Calculated properties

Q: What does SevenNet-0 (machine-learned potential) give for trigonal Hg3SSeTe [#156] (in the Cd3SSeTe lattice)?
A: The shear modulus (Hill average) is 7.31 GPa, the Young's modulus (Hill average) is 20.80 GPa, the elastic constant C11 is 55.76 GPa, the elastic constant C12 is 38.22 GPa, the elastic constant C13 is 37.91 GPa and the elastic constant C33 is 67.44 GPa.

Q: What does DFT (r2SCAN) give for LiAsF6 [R-3] (+1.6% biaxial strain in the (0001) plane) (remark: doubtful: the pseudopotential, basis or grid may have caused an error)?
A: The energy relative to the unstrained cell is -0.239 meV/atom and the mean in-plane stress, positive in tension is 0.510 GPa.

Q: What does DFT (PBEsol) give for BaMg2Bi2 [P-3m1]?
A: The formation energy is -0.64 eV per atom.

Task: estimate the HSE06@PBE result for a sheet of GeS2 (uniaxially strained in-plane by -1.5%, normal to a shortest lattice vector).
Answer: computed band gap 2.54 eV

Task: estimate the LDA+U result for CdZnSeS [Pmm2] (-3% biaxial strain in the (001) plane).
Answer: computed band gap 0.89 eV
In the lab, Cd0.5Zn0.5S0.5Se0.5 (wurtzite, P63mc) shows a band gap of 2.45 eV (film, 300 K, optical transmission).

Task: estimate the PBE+D3 result for elpasolite (AlF6K2Na) (under biaxial strain of +1.5% in the (111) plane).
Answer: energy relative to the unstrained cell 1.827 meV/atom and mean in-plane stress, positive in tension 1.316 GPa

Task: estimate the PET-OMat-S (machine-learned potential) result for monoclinic HgPbTe4Zn2 [#8].
Answer: shear modulus (Hill average) 8.74 GPa, Young's modulus (Hill average) 23.29 GPa, Poisson's ratio (Hill average) 0.332, longitudinal speed of sound in a polycrystal 2.336 km/s, transverse speed of sound in a polycrystal 1.171 km/s and elastic Debye temperature 120.5 K

Task: estimate the LDA (VWN) result for monoclinic C2MoReTe2 [#10] (in the MoReC2Se2 lattice).
Answer: density of states within about 0.2 eV of the Fermi level 0.341 states/eV per atom

Task: estimate the SevenNet-0 (machine-learned potential) result for HfTiO4 [Pmmn] (at 4 GPa).
Answer: volume 10.4 Å³ per atom

Q: What does vdW-DF-C09 give for trigonal ordered HfS1.5Te0.5 [#156]?
A: The volume is 23.5 Å³ per atom.

Task: estimate the r2SCANh result for CsNbWO6 [Imma] (+1.5% biaxial strain in the (100) plane).
Answer: computed band gap 3.81 eV
Experimentally, unstrained CsNbWO6 (alloy, Fd-3m) has a band gap of 3.5 eV (diffuse reflectance).

Q: What does DFT (PBEsol) give for tetragonal BaO6SrZr2 [#123] (P = 6 GPa)?
A: The volume is 13.9 Å³ per atom.